Simulation summary

1. ScZr₈ intermetallic, thin (001)-oriented layer, about 9 Å thick, with Hf for the outermost Sc: HSE06 calculated band gap 0.00 eV
2. Mn₂Fe₃Co₂ intermetallic, thin (110)-oriented layer, about 11 Å thick (on the ordered crystal's own axes), with Pd for the outermost Co: HSE06 calculated band gap 0.00 eV
3. Zn3Ta2O8 (C2/c), Co substituting for Zn (site 1 of 2), 1 in 6: HSE06 calculated widest gap near the Fermi level 4.513 eV, calculated gap between filled and empty levels 4.513 eV, net spin moment of the cell 3 μB, largest spin moment on one atom 2.686 μB; vs lab value: undoped Zn3Ta2O8 (C2/c): band gap = 4.5 eV (powder, UV-Vis diffuse reflectance)
4. gamma-manganese(IV) oxide (C2/m), (001) surface plane, 10.5 Å film: PBEsol+DMFT (remark: not the ground state) largest lasting moment of a d shell in the paramagnet 2.912 μB, largest instantaneous moment of a d shell 3.117 μB
5. CaLaPd5P2 (P4/mmm), Sr substituting for La, 1 in 4: r2SCAN density of states within about 0.4 eV of the Fermi level 0.259 states/eV per atom
6. okayamalite (Ca₂B₂SiO₇), (100) surface plane, 7.1 Å film: optB88-vdW electron affinity 1.69 eV
7. Ti₂N (dititanium nitride) (P-3m1), Se_N, 1 in 9: r2SCAN density of states within about 0.4 eV of the Fermi level 0.684 states/eV per atom
8. YTi₂Ir₂ intermetallic, thin (100)-oriented layer, about 8 Å thick (on the ordered crystal's own axes), with Rh for the outermost Ir: PBEsol magnetic moment 0.15 μB per atom
9. cadmium beryllium mercury telluride CdBeHg₂Te₄ (I-42m): HSE06 electron effective mass 0.08 electron masses
10. Zn₂Ge₃O₈, thin (100)-oriented layer, about 10 Å thick (on the ordered crystal's own axes), with Cu for the outermost Zn: PBEsol mean distance to the nearest neighbour 1.882 Å, height between the outermost atoms 7.684 Å, distance from a replaced site to the nearest atom of the rest of the film 1.845 Å
11. uranium manganese oxide UMnO₄ (Imma): HSE06 calculated gap between filled and empty levels 1.079 eV, largest spin moment on one atom 4.447 μB
12. ordered Mg₀.₂Cd₀.₈Se₀.₄Te₀.₆ (Cm), (010) surface plane, 4.5 Å film: HSE06 calculated smallest direct gap 2.927 eV